Simulation summary

## ordered GaSb0.5As0.5 (P3m1, no. 156), ordered P3m1 structure with 50% unlike-atom pairs
DFT (PBEsol) results
lattice constant a: 4.154 Å
lattice constant c: 13.70 Å
density: 5.453 g/cm³
mean distance to the nearest neighbour: 2.507 Å

## TiTaCSi (R3m, no. 160), 6 GPa
DFT (PBE) results
lattice constant a: 3.045 Å
lattice constant c: 19.78 Å
density: 8.437 g/cm³
mean distance to the nearest neighbour: 2.269 Å
shortest distance from Si to its first shell of neighbours: 2.723 Å
longest distance from Si to its first shell of neighbours: 3.045 Å

## SrBiO2I (Cmcm, no. 63), ε_biax = +1% in the (010) plane
DFT (PBEsol) results
lattice constant a: 5.917 Å
lattice constant b: 13.26 Å
lattice constant c: 5.800 Å
density: 6.647 g/cm³
mean distance to the nearest neighbour: 2.539 Å
shortest distance from I to its first shell of neighbours: 3.523 Å
measured: SrBiO2I (Cmcm): a = 5.872, b = 13.534, c = 5.736 Å (diffraction, on the paper's own axes)

## CeZn5 (P6/mmm, no. 191)
DFT (PBEsol) results
lattice constant a: 5.262 Å
lattice constant c: 4.180 Å
density: 7.737 g/cm³
mean distance to the nearest neighbour: 2.659 Å
shortest distance from Ce to its first shell of neighbours: 3.038 Å
longest distance from Ce to its first shell of neighbours: 3.360 Å
measured: a = 5.42, c = 4.17 Å (hexagonal)

## alpha-cristobalite-like CO2 (P41212), at 4 GPa
DFT (PBEsol) results
lattice constant a: 3.997 Å
lattice constant c: 5.522 Å
density: 3.313 g/cm³
mean distance to the nearest neighbour: 1.372 Å
shortest distance from C to another atom: 1.372 Å
measured: CO2 (solid, Pa-3) at ambient pressure: density = 1.56 g/cm³ (solid)

## AlBN2 (Amm2)
PBE+D3(BJ) results
lattice constant a: 6.556 Å
lattice constant b: 2.763 Å
lattice constant c: 15.00 Å
density: 2.413 g/cm³
mean distance to the nearest neighbour: 1.560 Å

## PbFCl (P63/mmc, no. 194), -1% strain applied along the [0001] axis
DFT (PBE) results
lattice constant a: 4.264 Å
lattice constant c: 8.304 Å
density: 6.644 g/cm³
mean distance to the nearest neighbour: 2.715 Å
shortest distance from Pb to its first shell of neighbours: 2.462 Å
longest distance from Pb to its first shell of neighbours: 2.462 Å
measured: unstrained PbFCl (matlockite, P4/nmm): density = 7.12 g/cm³ (measured specific gravity)

## NbWS2Se2 (P-6m2, no. 187), ε_biax = +1% in the (0001) plane
PBE+D3(BJ) results
lattice constant a: 3.323 Å
lattice constant c: 12.23 Å
density: 7.079 g/cm³
mean distance to the nearest neighbour: 2.507 Å
shortest distance from Nb to its first shell of neighbours: 2.471 Å
longest distance from Nb to its first shell of neighbours: 2.471 Å

## Li6SiWTe8 (P-42m), +0.8% biaxial strain in the (001) plane
DFT (PBE) results
lattice constant a: 6.724 Å
lattice constant c: 13.10 Å
density: 3.573 g/cm³
mean distance to the nearest neighbour: 2.637 Å
shortest distance from Te to its first shell of neighbours: 2.551 Å
longest distance from Te to its first shell of neighbours: 2.866 Å

## Ge5Si7 (P3m1), -1% uniaxial strain along [1-100]
DFT (PBEsol) results
lattice constant a: 3.873 Å
lattice constant c: 19.34 Å
density: 3.674 g/cm³
mean distance to the nearest neighbour: 2.382 Å
shortest distance from Si to its first shell of neighbours: 2.366 Å
longest distance from Si to its first shell of neighbours: 2.415 Å

## CaAl2HfO6 (R32, no. 155), 2.5 GPa
r2SCAN meta-GGA results
lattice constant a: 5.178 Å
lattice constant c: 12.45 Å
density: 6.350 g/cm³
mean distance to the nearest neighbour: 1.922 Å
shortest distance from O to its first shell of neighbours: 1.841 Å
longest distance from O to its first shell of neighbours: 2.030 Å

## CdNiCl4, sheet
DFT (PBEsol) results
lattice constant a: 3.584 Å
lattice constant b: 6.365 Å
mean distance to the nearest neighbour: 2.421 Å
height between the outermost atoms: 2.796 Å

## ordered InAl0.5Ga0.5MgO4 (Pm, no. 6), +2% strain applied along the [001] axis
DFT (PBE) results
lattice constant a: 5.785 Å
lattice constant b: 3.326 Å
lattice constant c: 8.885 Å
density: 5.018 g/cm³
mean distance to the nearest neighbour: 1.986 Å
shortest distance from In to its first shell of neighbours: 2.206 Å

## ordered Mg0.5Hg0.5Se (R3m, no. 160)
DFT (PBE) results
lattice constant a: 4.352 Å
lattice constant c: 21.06 Å
density: 5.521 g/cm³
mean distance to the nearest neighbour: 2.631 Å
shortest distance from Se to its first shell of neighbours: 2.608 Å
longest distance from Se to its first shell of neighbours: 2.708 Å

## Ba3BPO7 (P63mc, no. 186), +1.5% strain applied along the [0001] axis
r2SCAN meta-GGA results
lattice constant a: 5.503 Å
lattice constant c: 14.92 Å
density: 4.802 g/cm³
mean distance to the nearest neighbour: 1.781 Å
shortest distance from O to its first shell of neighbours: 1.391 Å
longest distance from O to its first shell of neighbours: 1.542 Å
measured: unstrained Ba3BPO7 (hexagonal, P63mc): density = 4.883 g/cm³ (calculated from X-ray cell); unstrained Ba3BPO7 (P63mc): a = 5.49, c = 14.755 Å

## NiSi (Pmmn), at 8 GPa
DFT (PBE) results
lattice constant a: 2.969 Å
lattice constant b: 3.245 Å
lattice constant c: 4.671 Å
density: 6.402 g/cm³
mean distance to the nearest neighbour: 2.335 Å
measured: NiSi (Pmmn): a = 3.027 Å (powder XRD, on the paper's own axes); NiSi (orthorhombic, Pnma) at ambient pressure: density = 5.97 g/cm³ (calculated from X-ray lattice constants)